Calculated properties

When cubic TaNi5 [F-43m, #216] (under uniaxial strain of -1.2% in the [111] direction) is calculated with DFT-r2SCAN (remark: without LO-TO splitting), the highest zone-center phonon is 466 cm⁻¹.

When hexagonal TaZrC2 [P-6, #174] is calculated with SOGGA, the density of states within about 0.4 eV of the Fermi level is 0.629 states/eV per atom.

We ran DFT (LDA) on trigonal CuPd [P3m1, #156] and found that its calculated band gap is 0.00 eV. Experiment gives CuPd (Pm-3m) a band gap of 0 eV (metallic, no gap).

We ran DFT (LDA) on cubic WNiCuAl [F-43m, #216] and found that its density of states within about 0.2 eV of the Fermi level is 0.985 states/eV per atom and its mean Fermi velocity is 2.756 10⁵ m/s.

We ran DFT-PBEsol on K4HClBr2 [P2/m] (+2.25% biaxial strain in the (001) plane) (remark: without LO-TO splitting) and found that its highest zone-center phonon is 456 cm⁻¹.

When 2H-copper(I) aluminate [P6_3/mmc, #194] (under uniaxial strain of -3% in the [1-100] direction) is calculated with MS-B86bl, the calculated smallest direct gap is 2.479 eV.

When hexagonal germanium [P-62m, #189] is calculated with DFT (LDA), the density of states within about 0.2 eV of the Fermi level is 0.482 states/eV per atom.

When tetragonal Sr2Cr3As2O2 [I-4m2, #119] is calculated with HISS, the magnetic moment is 0.38 μB per atom.

When tetragonal Y2AsN [P4/mmm, #123] (at 10 GPa) is calculated with DFT (LDA), the lowest optical phonon at the zone centre (negative if imaginary) is -127.5 cm⁻¹.

When tetragonal ZnAlBS4 [I-4, #82] is calculated with DFT-r2SCAN, the static dielectric constant is 7.7.

We ran SevenNet-0 (machine-learned potential) on tetragonal LiCuGa2Se4 [I-4, #82] and found that its formation energy is -0.70 eV per atom.

We ran DFT-PBEsol on trigonal Ge3Sn3S4Se2 [P3m1, #156] and found that its volume is 22.2 Å³ per atom.